First-principles data

| Crystal | Space group | System | Functional | Remark | Result | measured |
|---|---|---|---|---|---|---|
| Al3P2As | Cc, no. 9 | - | PBE | - | V/N 21.8 A^3/atom | - |
| cubic double perovskite Sr2NiMoO6 | - | at 4.5 GPa | vdW-DF-cx | - | largest local spin magnetic moment μ_spin 1.542 μB | Sr2NiMoO6 (I4/m) at ambient pressure: ordered moment 1.92 μB (for Ni, 2 K, neutron powder diffraction) |
| Pb2FeSe2Te | P3m1, no. 156 | - | r²SCAN | - | density of states N(E) averaged over approximately EF ± 0.2 eV 0.510 states/eV per atom; degree of spin polarisation around EF -90.91 %; largest local spin magnetic moment μ_spin 3.394 μB | - |
| Si7C3Ge4 | R3m, no. 160 | -3% biaxial strain parallel to (0001) | PBE | - | density of states N(E) averaged over approximately EF ± 0.4 eV 0.192 states/eV per atom; avg. in-plane stress (+ = tension) -4.380 GPa | - |
| WMoRh3Al7 | P312 | - | MACE-MPA-0 (machine-learned potential) | - | bulk modulus B0 159 GPa | - |
| HfSnS4 | - | nanosheet, fixed TiSnS4 cell | LDA | - | vacuum work function 6.33 eV | - |
| Ca2HfZrO6 | Fm-3m, no. 225 | at 3 GPa | LDA | - | V/N 13.1 A^3/atom | - |
| CdMgSe2 | P3m1 | - | PBE | - | calculated density 4.308 g/cc; ⟨dNN⟩ 2.623 Å; unit-cell parameter a 4.324 Å; length of lattice vector c 7.016 Å; average distance from the Se site to its 4 nearest neighbors 2.643 Å | - |
| Al2Ga2SiO8 | C2/m, no. 12 | - | SevenNet-0 (machine-learned potential) | - | V/N 10.2 A^3/atom | - |
| HgSiN2 | P3m1, no. 156 | at 10 GPa | PBE | - | unit-cell parameter a 3.055 Å; length of lattice vector c 5.885 Å; calculated density 8.962 g/cc; ⟨dNN⟩ 1.836 Å | - |
| K2CoI4 | P21/m, no. 11 | +1.6% biaxial strain parallel to (001) | optB88-vdW | - | magnetic moment 0.43 Bohr magnetons per atom | - |
| Ni | Im-3m | at 10 GPa | r²SCAN | - | density of states N(E) averaged over approximately EF ± 0.2 eV 1.595 states/eV per atom; average band velocity magnitude at EF 3.325 10⁵ m/s | - |
| Zn2SiO4 | Fd-3m | - | PBEsol | - | εs 11.9 | Zn2SiO4 (willemite): static permittivity 6.6 (ceramic, millimeter-wave frequency) |
| SnSe2 | - | nanosheet | HSE03 | - | computed energy band gap 1.25 eV | - |
| MgZnGe2O6 | R3, no. 146 | biaxially strained by +2% in the (0001) plane, cell otherwise fixed | HSE06@PBE | - | computed minimum direct band gap 4.508 eV | - |
| Cd2AsBr | R3m | - | optB88-vdW | doubtful: the cell is unstable against strain in DFT | G_VRH 3.72 GPa; VRH Young's modulus 10.77 GPa; stiffness matrix element C11 56.36 GPa; stiffness matrix element C12 52.53 GPa; stiffness matrix element C13 17.31 GPa; stiffness matrix element C33 36.00 GPa | - |
| ScGe2BiSe5 | P3m1, no. 156 | biaxially strained by +2% in the (0001) plane, cell otherwise fixed | rev-vdW-DF2 | - | strain energy Es 5.259 meV atom⁻¹; avg. in-plane stress (+ = tension) 1.694 GPa | - |
| Cd4ZnSe4Te | R3m, no. 160 | -1% uniaxial strain parallel to [0001] | Stillinger-Weber (force field) | - | V/N 27.5 A^3/atom | - |
| Sr2SbNbO6 | P4/mmm | - | PET-OMat-S (machine-learned potential) | - | lowest Γ-point phonon frequency excluding acoustic modes (imaginary reported as negative) -102.6 cm^-1 | - |
| CSi3 | Pm, no. 6 | - | LDA | - | V/N 14.4 A^3/atom | - |
| CuCoNi2 | F-43m, no. 216 | - | PBEsol | - | lowest Γ-point phonon frequency excluding acoustic modes (imaginary reported as negative) 206.2 cm^-1 | - |
| Mg4CuGaO6 | P2/m | - | LDA | - | V/N 9.3 A^3/atom | - |
| ReMoO6 | P4/mmm, no. 123 | - | PET-OMat-S (machine-learned potential) | - | V/N 13.8 A^3/atom | - |
| Au2Ni2Pd2InGe | P3m1, no. 156 | at 1.5 GPa | LAK | - | computed energy band gap 0.00 eV | - |
| ZnCd5Se5Te | Cm, no. 8 | - | PET-MAD-S 1.6 (machine-learned potential) | - | G_VRH 16.72 GPa; VRH Young's modulus 44.85 GPa; Hill-averaged Poisson ratio 0.341; longitudinal wave velocity of the polycrystalline aggregate 3.537 km s⁻¹; transverse elastic wave velocity in the polycrystal 1.736 km s⁻¹; Debye temperature derived from elastic moduli 189.6 K | - |
| Al3Pd2 | P-3m1, no. 164 | fixed Al3Ni2 cell | BLYP | - | computed energy band gap 0.00 eV | - |
| Li2TaNbO6 | R3 | at 6 GPa | PBEsol0 | - | computed minimum direct band gap 5.918 eV | - |
| Ni4AgCuSn2 | R-3m | -1.6% biaxial strain in the (0001) plane | PET-OMat-S (machine-learned potential) | - | V/N 13.8 A^3/atom | - |
| rutile ZnF2 | - | at 2.5 GPa | PBEsol | - | lowest Γ-point phonon frequency excluding acoustic modes (imaginary reported as negative) 33.15 cm^-1 | - |
| InGa5Al2S8 | P3m1 | on the lattice of InGa5Al2Se8 | PBE+D3(BJ) | - | ⟨dNN⟩ 2.417 Å; average distance from the S site to its 3 nearest neighbors 2.417 Å | - |
| WMoTe4 | - | nanosheet | PBE | - | average in-plane Young's modulus of the sheet 82.93 N/m | - |
| Mg2InSbO2 | I4/mmm, no. 139 | at 4 GPa | r²SCAN | - | computed energy band gap 0.00 eV | - |